{"compound": "CGSe", "space_group": "P63/mmc", "system": "+3% biaxial strain in the (0001) plane, other dimensions held", "method": "MACE-MPA-0 (machine-learned potential)", "E_strain [meV per atom]": 12.06, "average in-plane stress (tensile positive) [GPa]": 2.551}
{"compound": "bismuth oxytelluride", "space_group": "I4/mmm", "method": "PBE+D3(BJ)", "cell volume per atom [A^3/atom]": 20.4}
{"compound": "w-boron nitride", "space_group": "P63mc", "system": "-0.75% biaxial strain in the (0001) plane", "method": "non-SCC DFTB (tight binding)", "conduction-band effective mass [m_0]": 0.57}
{"compound": "LiAgF2", "space_group": "R-3m", "method": "r2SCAN", "ε∞ (isotropic average)": 3.516, "n∞ (orientational average)": 1.875, "ne − no": -0.223}
{"compound": "Ca3La3Sn2", "space_group": "Pmmm", "system": "-3% biaxial strain in the (001) plane", "method": "optB88-vdW", "density of states within about 0.2 eV of the Fermi energy [states/eV per atom]": 0.959, "E_strain [meV per atom]": 14.75, "average in-plane stress (tensile positive) [GPa]": -2.493}
{"compound": "CsAu3S2", "space_group": "P-3m1", "method": "HSE06", "calculated VBM–CBM gap [eV]": 2.50}
{"compound": "SnPbSSe", "space_group": "R3m", "method": "r2SCAN", "cell volume per atom [A^3/atom]": 27.0}
{"compound": "YAlN2", "space_group": "Cm", "system": "on the lattice of InAlN2", "method": "PBE", "softest optical mode frequency at q = 0 (negative if unstable) [cm-1]": 50.04, "ε∞ (isotropic average)": 6.384, "n∞ (orientational average)": 2.527}
{"compound": "ordered W0.25Mo0.75N", "space_group": "P2/m", "system": "-1% uniaxial strain along [010]", "method": "PBEsol", "cell volume per atom [A^3/atom]": 9.8}
{"compound": "ordered Zn0.5Cd0.5Se0.25Te0.75", "space_group": "R3m", "method": "PBE", "cell volume per atom [A^3/atom]": 31.2}
{"compound": "Ag7AuIn4", "space_group": "P-6m2", "system": "at 8 GPa", "method": "PBEsol", "calculated VBM–CBM gap [eV]": 0.00}
{"compound": "ScInO3", "space_group": "Cm", "method": "r2SCAN", "remark": "doubtful: two programs disagree under PBEsol", "hole conductivity effective mass (directional harmonic mean) [m_0]": 2.414}
{"compound": "2H-carborundum", "system": "-1% biaxial strain in the (11-20) plane", "method": "MEAM (force field)", "remark": "without LO-TO splitting", "highest phonon wavenumber at q = 0 (without LO–TO splitting) [cm-1]": 1269, "experiment": "unstrained SiC (3C (zinc blende), F-43m): highest zone-centre phonon 797.5 cm⁻¹ (292 K, FTIR reflectance)"}
{"compound": "NbTeF2", "space_group": "P4/mmm", "system": "+1.2% biaxial strain in the (001) plane", "method": "PBEsol", "softest optical mode frequency at q = 0 (negative if unstable) [cm-1]": 69.79}
{"compound": "B1 terbium monoarsenide", "system": "-2.25% biaxial strain in the (001) plane, other dimensions held", "method": "PBEsol", "mean nearest-neighbour distance [Å]": 2.815, "distance from terbium to the closest atom in its first coordination shell [Å]": 2.815, "maximum distance from Tb to its first-shell neighbors [Å]": 2.879}
{"compound": "Al2VO5", "space_group": "I41/amd", "method": "r2SCAN", "calculated band gap on the k-point mesh, which may exceed the true gap (0 if below 0.1 eV) [eV]": 0.58}
{"compound": "Ta5Al2C3", "space_group": "R-3m", "system": "at 8 GPa", "method": "PBE", "density of states within about 0.2 eV of the Fermi energy [states/eV per atom]": 0.179}
{"compound": "AsSbSTe2", "system": "sheet, +3% biaxial strain in its plane", "method": "PBE+D3(BJ)", "remark": "doubtful", "E_vac − E_CBM [eV]": 5.38}
{"compound": "2H delafossite copper(I) gallium oxide", "system": "-1% biaxial strain in the (0001) plane", "method": "PBE", "εzz (z normal to the (0001) plane) [%]": 0.410}
{"compound": "NiIn2", "space_group": "P-3m1", "method": "PBEsol", "density of states within about 0.2 eV of the Fermi energy [states/eV per atom]": 0.588, "mean Fermi velocity ⟨vF⟩ [10⁵ m/s]": 6.213}
{"compound": "TaPtSe4", "space_group": "P2/m", "system": "on the lattice of TaPtS4", "method": "PBE+D3(BJ)", "density of states within about 0.2 eV of the Fermi energy [states/eV per atom]": 0.619}
{"compound": "IrPt3Si4", "space_group": "Pm", "method": "PBE", "cell parameter a [Å]": 5.546, "b [Å]": 3.617, "unit cell dimension c [Å]": 6.023, "ρ [g/cc]": 12.23, "mean nearest-neighbour distance [Å]": 2.426, "lattice parameter β (conventional cell) [degrees]": 90.36}
{"compound": "Bi2Te2Se", "system": "nanosheet, +3% biaxial strain in its plane", "method": "PBE", "remark": "doubtful", "E_vac − E_CBM [eV]": 5.26}
{"compound": "VTa2MoSi8", "space_group": "P4/mmm", "method": "PBE", "E_form [eV/atom]": -0.42}
{"compound": "TaNb2VO10", "space_group": "Pm", "method": "PBE", "E_form [eV/atom]": -2.58}
{"compound": "CuZnO2", "space_group": "P3m1", "method": "revPBE", "elastic stiffness constant C13 [GPa]": 94.97, "elastic stiffness constant C33 [GPa]": 185.2, "elastic stiffness constant C44 [GPa]": 18.64, "Poisson's ratio (Hill)": 0.404, "longitudinal sound velocity vl (polycrystalline) [km/s]": 5.405, "polycrystalline shear wave velocity [km/s]": 2.170}
{"compound": "SmPd2Zn2", "space_group": "I4/mmm", "method": "PBE", "density of states within about 0.2 eV of the Fermi energy [states/eV per atom]": 2.532, "spin polarization P close to the Fermi level [%]": 87.57, "max. atomic spin moment ms [μB]": 5.500}
{"compound": "ZrMoN2", "space_group": "P-3m1", "system": "+0.5% biaxial strain in the (0001) plane", "method": "PBE", "E_strain [meV per atom]": 0.881, "average in-plane stress (tensile positive) [GPa]": 2.473}
{"compound": "SnGeSi14", "space_group": "P-42m", "system": "+4.5% uniaxial strain along [001]", "method": "PET-OMAD-S (machine-learned potential)", "cell volume per atom [A^3/atom]": 21.3}
{"compound": "Cd5Se2Te3", "space_group": "R3m", "method": "PBE0", "calculated VBM–CBM gap [eV]": 1.55, "experiment": "CdSe0.4Te0.6 (alloy): band gap 1.32 eV (minimum of gap versus composition)"}
{"compound": "γ-trigermanium tetranitride", "space_group": "Fd-3m", "system": "-1.5% biaxial strain in the (001) plane", "method": "PBE+D3(BJ)", "E_strain [meV per atom]": 5.943, "average in-plane stress (tensile positive) [GPa]": -6.238}
{"compound": "ordered In0.125Ga0.625Sc0.25N", "space_group": "P-42m", "method": "GFN1-xTB (tight binding)", "bulk modulus K [GPa]": 97}